At the PBE0@PBE level, a (0001) film of SiO2 (about 9 Å thick, with Se for the outermost O) shows a CBM depth below vacuum of 3.27 eV. According to GGA-PBEsol, the (100) surface of orthorhombic MgGeN2 (Pna21) (5.5 Å film) has a CBM depth below vacuum of 3.43 eV. According to PBEsol+D3, a free-standing 2D crystal of As2Te3 (C2/m, #12) (layer count 2) has a CBM depth below vacuum of 4.20 eV. According to revPBE+D3, a free-standing 2D crystal of InSbSeTe2 (R3m, #160) (layer count 2) (remark: doubtful) has a CBM depth below vacuum of 5.02 eV. At the revPBE+D3 level, a free-standing 2D crystal of PbSn3O4 (remark: doubtful) shows a CBM depth below vacuum of 1.36 eV. At the GGA-PBEsol level, the YSc2In2N5 (010) surface (Immm, #71) (4.7-Å-thick slab) shows a CBM depth below vacuum of 2.38 eV. According to r²SCAN, the ordered GaP0.5As0.25Sb0.25 (11-20) surface (R3m, #160) (10.2-Å-thick slab) has a CBM depth below vacuum of 4.17 eV. According to GGA-PBE, the Li2ZnSi3 (11-20) surface (P3m1, #156) (4.1-Å-thick slab) has a CBM depth below vacuum of 3.64 eV. At the RPBE+D3 level, the α-Ga2O3 (0001) surface (R-3c, #167) (6.7-Å-thick slab) shows a CBM depth below vacuum of 3.98 eV. Measurements on Ga2O3 (C2/m) find an electron affinity of 4 eV (approximate). According to GGA-PBE, the SrCdZnAs2 (11-20) surface (P3m1, #156) (8.6-Å-thick slab) has a CBM depth below vacuum of 3.31 eV. According to PBEsol+U, the (110) surface of rutile TiO2 (P42/mnm) (9.7 Å film) has a CBM depth below vacuum of 5.61 eV. Experimentally, TiO2 (rutile, P42/mnm) has an electron affinity of 3.9 eV (approximate). At the WC level, the MgGeO3 (100) surface (C2/m, #12) (21.3-Å-thick slab) shows a CBM depth below vacuum of 4.55 eV. According to LDA, the ordered Cd0.6Zn0.4S0.6Se0.4 (11-20) surface (R3m, #160) (6.1-Å-thick slab) has a CBM depth below vacuum of 4.10 eV. At the GGA-PBE level, the CuPt-ordered InP0.5As0.5 (11-20) surface (8.5-Å-thick slab) shows a CBM depth below vacuum of 3.75 eV. According to HSE06@PBE, the rock-salt BaSe (110) surface (9.3-Å-thick slab) has a CBM depth below vacuum of 1.73 eV. When BaSe (cubic, Fm-3m) is measured, the electron affinity is 0.95 eV (298 K). According to HSE06@PBE, a slab model of the (110) surface of InSb (~12 Å thick) has a CBM depth below vacuum of 3.90 eV. At the HSE06@PBE level, the ordered Sn0.5Si0.5O2 (100) surface (Pmn2_1, #31) (8.9-Å-thick slab) shows a CBM depth below vacuum of 5.54 eV. At the GGA-PBEsol level, the GeSi5 (11-20) surface (P3m1, #156) (H-capped slab of thickness 3.9 Å) shows a CBM depth below vacuum of 3.00 eV. At the LDA level, the (10-10) surface of wurtzite GeC (P63mc) (11.2 Å film, hydrogen-capped) shows a CBM depth below vacuum of 1.84 eV. According to LDA, a free-standing 2D crystal of Bi3SbTe6 has a CBM depth below vacuum of 4.77 eV. At the r²SCAN level, the wurtzite AlSb (11-20) surface (P6_3mc, #186) (6.5-Å-thick slab) shows a CBM depth below vacuum of 4.46 eV. As measured, AlSb (zincblende, F-43m) has an electron affinity of 3.65 eV. At the GGA-PBEsol level, the (110) surface of ZrNF (F-43m) (7.3 Å film) shows a CBM depth below vacuum of 2.02 eV. At the HSEsol level, the (100) surface of HfTiO4 (P-421m) (9.5 Å film) shows a CBM depth below vacuum of 4.19 eV. According to HSE06@PBE, the Si2CN4 (100) surface (Aea2, #41) (5.5-Å-thick slab) has a CBM depth below vacuum of 2.32 eV. According to r²SCAN, the Al3PAs2 (11-20) surface (P3m1, #156) (6.0-Å-thick slab) has a CBM depth below vacuum of 4.99 eV. At the GGA-PBE level, the monoclinic Ag2Te (010) surface (4.5-Å-thick slab) shows a CBM depth below vacuum of 3.89 eV. According to GGA-PBE, a free-standing 2D crystal of W2MoS5Se (Cm, #8) (1L) (remark: doubtful) has a CBM depth below vacuum of 4.04 eV. According to r²SCAN, the (010) surface of Cd3SSe2 (Imm2) (19.1 Å film) has a CBM depth below vacuum of 4.54 eV. According to RPBE, the PbTe (110) surface (Fm-3m, #225) (9.0-Å-thick slab) has a CBM depth below vacuum of 3.43 eV. Experiment gives PbTe (Fm-3m) an electron affinity of 4.6 eV (photoemission). At the HSE06 level, the NaSnN (11-20) surface (P6_3mc, #186) (6.6-Å-thick slab) shows a CBM depth below vacuum of 2.44 eV. According to LDA, the ilmenite MgSnO3 (11-20) surface (7.9-Å-thick slab) has a CBM depth below vacuum of 5.76 eV. According to HSEsol, a free-standing 2D crystal of ordered In0.5Ga0.5S has a CBM depth below vacuum of 3.99 eV.